Computed values

Hartree-Fock+SOC predicts that monoclinic cesium calcium zinc sulfide Cs2CaZn2S4 in #12 has a volume of 30.4 A^3/atom.

MACE-MPA-0 (machine-learned potential) gives orthorhombic Pd-Au-Cu compound Pd5AuCu8 in #38 (P = 2.5 GPa) a volume of 13.5 A^3/atom.

PBEsol gives tetragonal Co-Pd compound CoPd3 in #139 a volume of 13.7 A^3/atom.

PET-OMAD-S (machine-learned potential) predicts that ZrTa3Pt2Ge4 in P1 has a volume of 16.5 A^3/atom.

PBEsol gives monoclinic gold tin indium antimonide AuSn4InSb4 in #3 a volume of 26.4 A^3/atom.

MACE-MPA-0 (machine-learned potential) gives rhombohedral Cd3SSe4Sn2 in #160 a volume of 32.0 A^3/atom.

rVV10 gives monoclinic C14H24Ge2 in #12 (P = 2 GPa) a volume of 8.7 A^3/atom.

PET-MAD-S 1.6 (machine-learned potential) gives orthorhombic gallium scandium nitride GaSc2N3 in #38 a volume of 12.6 A^3/atom.

r2SCAN+rVV10 predicts that orthorhombic lead tin sulfide PbSnS2 in #38 (-0.5% equibiaxial strain in (001)) has a volume of 24.6 A^3/atom.

r²SCAN predicts that tetragonal strontium magnesium iridium silicide SrMg2Ir4Si4 in #121 (P = 5 GPa) has a volume of 17.4 A^3/atom.

Experiment gives CoSnF6 (R-3) a volume of 13.65 Å³/atom (diffraction). r²SCAN gives tetragonal cobalt tin fluoride CoSnF6 in #87 (ferromagnetic (101) sheets with alternating magnetization) (remark: doubtful: the cells may differ in a second way, such as a distortion that only some of them made, so their differences needn't come from the stated change) a volume of 13.3 A^3/atom.

optB88-vdW gives HfSnSe4 in P-3m1 (+1% biaxial strain in the (0001) plane) a volume of 27.1 A^3/atom.

r²SCAN gives tetragonal Ti-Mn-Rh compound Ti4Mn3Rh in #123 (uniaxial strain ∥ [110]: -3%) a volume of 13.3 A^3/atom.

PET-MAD-S 1.6 (machine-learned potential) predicts that tetragonal Sr-Zn-Ga-Sn compound Sr2Zn4Ga3Sn in #115 (P = 4 GPa) has a volume of 19.7 A^3/atom.

PBEsol predicts that tetragonal ordered Hf0.8Zr0.2Mn in #123 (remark: doubtful: the cell isn't fully relaxed) has a volume of 15.2 A^3/atom.

HSEsol gives tetragonal Zn-Ta-Ni compound ZnTaNi2 in #123 a volume of 12.5 A^3/atom.

LDA gives Au3In2 in R-3m a volume of 20.9 A^3/atom.

PBEsol gives trigonal CuIO6Sr in #162 a volume of 14.2 A^3/atom.

r2SCAN+D3(BJ) gives trigonal Br2Cl4Hf3 in #156 (-2.25% equibiaxial strain in (0001)) a volume of 21.4 A^3/atom.

r2SCAN+D3(BJ) gives LuClAt2 in R3m a volume of 35.1 A^3/atom.

EAM (force field) gives Ti3TaCo4Cu4 in Pmm2 a volume of 13.2 A^3/atom.

In experiments on BaAu2 (P6/mmm), the volume is 27.44 Å³/atom (diffraction). PBEsol gives orthorhombic Ba-Au compound BaAu2 in #65 a volume of 27.2 A^3/atom.

r²SCAN predicts that tetragonal AlCN2Ti2 in #107 (P = 8 GPa) has a volume of 9.1 A^3/atom.

SevenNet-l3i5 (machine-learned potential) predicts that cubic Pd-Al compound PdAl2 in #225 (-0.5% equibiaxial strain in (110)) has a volume of 17.4 A^3/atom.

PET-OMAD-S (machine-learned potential) gives monoclinic Ag2HgSSe3Sn in #8 a volume of 26.4 A^3/atom.

r²SCAN gives tetragonal Ti-Zn-Sn compound Ti6ZnSn in #123 a volume of 17.0 A^3/atom.

r²SCAN predicts that rhombohedral cobalt scandium oxide CoSc2O in #166 (uniaxial strain ∥ [0001]: -3%) has a volume of 13.4 A^3/atom.

In experiments on C6H10N2O4 (Ibam), the volume is 8.17 Å³/atom (293 K, diffraction). CHGNet 0.3.0+D3(BJ) (machine-learned potential) predicts that C6H10N2O4 in Ibam has a volume of 7.9 A^3/atom.

r²SCAN gives Cs4BiSbO5 in Cm a volume of 27.9 A^3/atom.

SevenNet-l3i5 (machine-learned potential) predicts that LiInO2 in R-3m has a volume of 14.0 A^3/atom.

When In2O3 (R-3c) is measured, the volume is 12.61 Å³/atom (diffraction). LDA gives Rh2O3(II)-type In2O3 a volume of 12.2 A^3/atom.

HSE06 gives trigonal Ta-Nb compound Ta4Nb5 in #164 a volume of 17.9 A^3/atom.